Calculated properties

[hybrid DFT (HSE06)] lanthanum niobate (F-43m) (remark: without LO-TO splitting): highest Γ-point phonon frequency = 952 cm-1 [measured: LaNbO4 (C2/c): highest zone-centre phonon 803 cm⁻¹ (at room temperature, by Raman spectroscopy, on a polycrystal)]
[DFT (PBEsol)] AgCu (P6_3/mmc) (remark: without LO-TO splitting): highest Γ-point phonon frequency = 283 cm-1
[GW (G0W0 from r2SCAN)] barium yttrium oxide (Cmcm), lattice fixed to that of BaLa2O4: theoretical direct band gap = 4.746 eV
[mTASK] rocksaline MgMoN2, sheared by +2.25% between the [0001] and [11-20] axes: theoretical electronic band gap = 0.95 eV
[TM] ordered Zr0.5Ti1.5Pd (Amm2): formation enthalpy = -0.41 eV per atom
[r2SCAN+rVV10] ordered WNbS2Te1.5Se0.5 (Pm): density ρ = 7.203 g cm⁻³, mean NN distance = 2.531 Å, a-axis length = 5.901 Å, lattice constant b = 3.408 Å, unit-cell edge length c = 13.26 Å, conventional unit-cell parameter β = 98.57 degrees
[hybrid DFT (HSE06)] Ba4Au (Pm-3m): theoretical electronic band gap = 0.00 eV
[PET-OMat-S+D3(BJ) (machine-learned potential)] 3R-MoSSe (R3m), (0001) plane strained biaxially by +1.5%, remaining dimensions unchanged: E(ε) − E(0) = 6.003 meV per atom, average in-plane stress (tensile positive) = 3.453 GPa
[hybrid DFT (HSE06)] Ca2AgIn (P4/mmm): formation enthalpy = -0.36 eV per atom
[PBE0] NbN (I41md): theoretical electronic band gap = 1.49 eV [measured: NbN (phase not stated): band gap 0 eV (a metal, no gap)]
[DFT (PBEsol)] Ag2AlBTe2Se2 (C2): bulk modulus B0 = 61 GPa
[r2SCAN+SOC] Y2ZrZn (P4mm): density of electronic states g(E) within roughly 0.2 eV on either side of the Fermi level = 1.341 states/eV per atom, mean Fermi speed = 1.984 10⁵ m/s